First-principles data

Within PBEsol, Ba3Y4O9 (#148) (lattice parameters set to Ba3In4O9 values) is found to have a frequency of the lowest Γ-point optical mode (negative values denote imaginary frequencies) of -169.9 cm^-1, a mean electronic dielectric constant ε∞ of 4.398, a mean long-wavelength refractive index of 2.097 and an optical anisotropy Δn (ne − no) of 0.027.

RaSnO3 (Pm-3m) was studied in PET-MAD-S 1.6 (machine-learned potential), where its longitudinal wave velocity of the polycrystalline aggregate equals 5.458 km/s, its vt (polycrystal) equals 3.238 km/s and its Debye temperature (elastic) equals 433.4 K.

BaLa (#164) (lattice parameters set to BaSr values) was studied in r²SCAN (remark: doubtful), where its average electron speed at the Fermi level equals 1.750 10⁵ m/s.

Within PET-OMat-S (machine-learned potential), NaAlSeS (#5) is found to have a GH of 9.60 GPa, an E_Hill of 24.12 GPa, a highest Γ-point phonon frequency of the simulation cell of 474.5 cm^-1, an E_mix (ref. NaAlSe2 and NaAlS2, both C2/c) of 5.328 meV per atom, a Poisson's ratio νH in the Hill approximation of 0.257 and a longitudinal wave velocity of the polycrystalline aggregate of 3.301 km/s.

Sr2FeAgO6 (#148) was studied in WC, where its ΔEf equals -1.73 eV atom⁻¹.

Within PBEsol, Ga5AlAs2Sb4 (P3m1) is found to have a volume per atom of 26.7 Å³ per atom.

Within PBEsol, LaSb2O4Br (P4/mmm) (remark: without LO-TO splitting) is found to have a highest phonon wavenumber at q = 0 (without LO–TO splitting) of 511 cm^-1.

SrRhSi (P4/nmm) (on the lattice of SrCoSi) was studied in r²SCAN, where its average DOS within approximately ±0.2 eV of the Fermi level equals 0.441 states/eV per atom.

Within HSE06, YTlPbI6 (P312) is found to have a frequency of the lowest Γ-point optical mode (negative values denote imaginary frequencies) of 12.72 cm^-1.

Within r²SCAN, M'-lutetium tantalate (#13) (+2.4% (100) biaxial strain, out-of-plane dimension fixed) is found to have a calculated Eg^dir of 4.855 eV.

Within MACE-MPA-0 (machine-learned potential), In3Al3Sb2As4 (#156) is found to have an elastic tensor component C44 of 19.95 GPa, a Poisson's ratio νH in the Hill approximation of 0.312, a Vickers hardness (empirical model) of 3.484 GPa, a longitudinal wave velocity of the polycrystalline aggregate of 4.243 km/s, a vt (polycrystal) of 2.217 km/s and a Debye temperature (elastic) of 241.6 K.

Within GW (G₀W₀@PBEsol), SnGe2Te3 (#8) is found to have a calculated band gap of 0.35 eV.

Within HSE03+SOC, HfIr2Ga (#139) (biaxial ε∥ = -1.6%, (001) plane) is found to have a calculated band gap of 0.00 eV.

AgAlSiS4 (#82) was studied in SCAN, where its hole eff. mass (directional harmonic avg.) equals 1.466 m_e.

Within HSE06, monoclinic lanthanum niobate (+0.8% [001] uniaxial strain) is found to have a calculated band gap of 5.44 eV. Measurements on unstrained LaNbO4 (monoclinic fergusonite, C2/c) find a band gap of 4.35 eV (powder, UV-vis diffuse reflectance).

Within MACE-MPA-0 (machine-learned potential), Sn2PbSi (#122) (+2% [110] uniaxial strain) is found to have a frequency of the lowest Γ-point optical mode (negative values denote imaginary frequencies) of 23.72 cm^-1.